Computed values

We ran SevenNet-0 (machine-learned potential) on Cu3Au-type Ir₃Ti (-1% biaxial strain in the (001) plane) and found that its minimum optical phonon frequency ω_min at the Γ point (imaginary modes negative) is 74.25 1/cm. We ran PET-MAD-S 1.6 (machine-learned potential) on cubic InLu₃S in Pm3̄m and found that its minimum optical phonon frequency ω_min at the Γ point (imaginary modes negative) is 65.61 1/cm. We ran DFT-r2SCAN on rhombohedral PtCoF₆ in R3̄ and found that its minimum optical phonon frequency ω_min at the Γ point (imaginary modes negative) is 148.6 1/cm. When orthorhombic SnTaV₂ in Cmcm (-0.75% biaxial strain in the (001) plane) is calculated with DFT-HSE06, the minimum optical phonon frequency ω_min at the Γ point (imaginary modes negative) is 65.29 1/cm. When hexagonal NaRb₂P in P6₃/mmc (+1.5% biaxial strain in the (0001) plane, other dimensions held) is calculated with DFT (LDA), the minimum optical phonon frequency ω_min at the Γ point (imaginary modes negative) is 53.01 1/cm. When 2H-NbSe₂ (+1.5% shear strain between [1-100] and [0001]) is calculated with r2SCAN+D3(BJ), the minimum optical phonon frequency ω_min at the Γ point (imaginary modes negative) is 18.61 1/cm. We ran DFT (LDA) on YCuIn5 in P4/mmm and found that its minimum optical phonon frequency ω_min at the Γ point (imaginary modes negative) is 64.62 1/cm. We ran DFT-r2SCAN on defect chalcopyrite In₂CdTe₄ (at 1 GPa) and found that its minimum optical phonon frequency ω_min at the Γ point (imaginary modes negative) is 46.36 1/cm, its orientation-averaged phonon thermal conductivity at room temperature is 2.732 W/m-K, its κph(300 K) perpendicular to the c axis is 2.601 W/m-K, its lattice thermal conductivity in the c direction at room temperature is 2.994 W/m-K and its mean κ_lat of the monoisotopic crystal at room temperature is 2.764 W/m-K. Experiment gives In2CdTe4 (I-4) at ambient pressure a thermal conductivity of 1.2 W/(m K) (300 K). We ran HISS on trigonal Mg₂SrH₆ in P3̄1m (-1.5% biaxial strain in the (11-20) plane) and found that its minimum optical phonon frequency ω_min at the Γ point (imaginary modes negative) is 107.6 1/cm. When rhombohedral Sc₂MgC in R3̄m is calculated with DFT-r2SCAN, the minimum optical phonon frequency ω_min at the Γ point (imaginary modes negative) is 93.76 1/cm, the phonon contribution to the basal-plane electrical resistivity at room temperature is 16.78 μΩ·cm, the phonon-limited resistivity along the c axis at room temperature is 287.9 μΩ·cm, the electron-phonon coupling strength λ is 0.212 and the 300 K electron mean free path is 8.923 nm. When FeRh2In in P4/mmm (-4.5% uniaxial strain along [100], other dimensions held) is calculated with MACE-MPA-0 (machine-learned potential), the minimum optical phonon frequency ω_min at the Γ point (imaginary modes negative) is 116.2 1/cm. We ran PET-MAD-S 1.6+D3(BJ) (machine-learned potential) on tetragonal Sn₃SiO₈ in P4̄m2 (at 2.5 GPa) and found that its minimum optical phonon frequency ω_min at the Γ point (imaginary modes negative) is -252.5 1/cm. We ran DFT-PBEsol on tetragonal Cu₂CaSiS₄ in I4̄2m and found that its minimum optical phonon frequency ω_min at the Γ point (imaginary modes negative) is 57.27 1/cm, its mean high-frequency relative permittivity is 7.069, its n_avg (long-wavelength limit, mean over directions) is 2.659 and its optical birefringence (extraordinary minus ordinary) is -0.103. We ran DFT-HSE06 on cubic Zn₄OTe₃ in P4̄3m (-1.5% biaxial strain in the (001) plane) and found that its minimum optical phonon frequency ω_min at the Γ point (imaginary modes negative) is 62.05 1/cm. We ran DFT-r2SCAN on tetragonal AgNb₅ in P4/mmm (on the lattice of Nb5Cu) and found that its minimum optical phonon frequency ω_min at the Γ point (imaginary modes negative) is 73.20 1/cm. When PtAl7 in C2/m is calculated with DFT-PBEsol, the minimum optical phonon frequency ω_min at the Γ point (imaginary modes negative) is 66.30 1/cm, the electron-phonon coupling strength λ is 0.458 and the 300 K electron mean free path is 9.511 nm. We ran MACE-MPA-0 (machine-learned potential) on tetragonal ZnHf₂Mg in P4mm and found that its minimum optical phonon frequency ω_min at the Γ point (imaginary modes negative) is 92.95 1/cm. We ran DFT-PBEsol on orthorhombic Al₃InN₄ in Amm2 (-1.5% biaxial strain in the (001) plane) and found that its minimum optical phonon frequency ω_min at the Γ point (imaginary modes negative) is 123.1 1/cm, its orientation-averaged phonon thermal conductivity at room temperature is 86.34 W/m-K and its mean κ_lat of the monoisotopic crystal at room temperature is 86.86 W/m-K. We ran DFT-PBEsol on BaSrLi4 in Immm and found that its minimum optical phonon frequency ω_min at the Γ point (imaginary modes negative) is -66.49 1/cm. When Be2CdZn2S5 in R3m (+3% biaxial strain in the (11-20) plane) is calculated with DFT-r2SCAN, the minimum optical phonon frequency ω_min at the Γ point (imaginary modes negative) is 44.55 1/cm. We ran DFT-PBEsol on hexagonal ZnTi₂N in P6₃/mmc (-1.2% uniaxial strain along [1-100]) and found that its minimum optical phonon frequency ω_min at the Γ point (imaginary modes negative) is 83.41 1/cm. We ran DFT-r2SCAN on hexagonal Zn₂Ca₂SiAs in P6̄m2 and found that its minimum optical phonon frequency ω_min at the Γ point (imaginary modes negative) is -58.00 1/cm. When Ge3Ga3Sb3SeS2 in P31m (+2% uniaxial strain along [11-20]) is calculated with MACE-MPA-0+D3(BJ) (machine-learned potential), the minimum optical phonon frequency ω_min at the Γ point (imaginary modes negative) is 31.93 1/cm. When TiNbGe in Pmmn is calculated with DFT-PBEsol, the minimum optical phonon frequency ω_min at the Γ point (imaginary modes negative) is 102.8 1/cm, the electron-phonon coupling strength λ is 0.379 and the 300 K electron mean free path is 5.982 nm. We ran DFT-HSE06 on cubic HfCd₆O₈ in Fm3̄m (on the lattice of Ca6HfO8) and found that its minimum optical phonon frequency ω_min at the Γ point (imaginary modes negative) is 44.27 1/cm. When cubic GaCo₃ in Fm3̄m is calculated with DFT-PBEsol (remark: doubtful), the minimum optical phonon frequency ω_min at the Γ point (imaginary modes negative) is 213.1 1/cm. We ran DFT-PBEsol on tetragonal AlPt₂ in I4/mmm and found that its minimum optical phonon frequency ω_min at the Γ point (imaginary modes negative) is 72.65 1/cm, its phonon contribution to the basal-plane electrical resistivity at room temperature is 4.329 μΩ·cm, its phonon-limited resistivity along the c axis at room temperature is 6.425 μΩ·cm, its electron-phonon coupling strength λ is 0.250 and its 300 K electron mean free path is 19.47 nm. We ran rev-vdW-DF2 on PtSSe in R-3m and found that its minimum optical phonon frequency ω_min at the Γ point (imaginary modes negative) is 27.54 1/cm. We ran DFT-PBEsol on orthorhombic SiO₂ in C222₁ (+3.6% shear strain between [100] and [010]) and found that its minimum optical phonon frequency ω_min at the Γ point (imaginary modes negative) is 42.41 1/cm, its mean high-frequency relative permittivity is 2.230 and its n_avg (long-wavelength limit, mean over directions) is 1.493. Experimentally, unstrained SiO2 (quartz, P3121) has a refractive index of 1.544 (at 589 nm, birefringent). Experimentally, unstrained SiO2 (α-quartz, P3121) has an electronic permittivity of 2.4. When NbMnRuIr in F-43m is calculated with HSE12s, the minimum optical phonon frequency ω_min at the Γ point (imaginary modes negative) is 188.3 1/cm. We ran SevenNet-l3i5 (machine-learned potential) on trigonal Zn₂Au₂Ba₃As₄ in P3̄m1 (-1.5% uniaxial strain along [1-100]) and found that its minimum optical phonon frequency ω_min at the Γ point (imaginary modes negative) is 28.15 1/cm. We ran DFT-PBEsol on tetragonal AlIn₄AgTe₈ in P4̄2m and found that its minimum optical phonon frequency ω_min at the Γ point (imaginary modes negative) is 29.17 1/cm, its orientation-averaged phonon thermal conductivity at room temperature is 1.595 W/m-K, its κph(300 K) perpendicular to the c axis is 1.835 W/m-K, its lattice thermal conductivity in the c direction at room temperature is 1.115 W/m-K and its mean κ_lat of the monoisotopic crystal at room temperature is 1.606 W/m-K.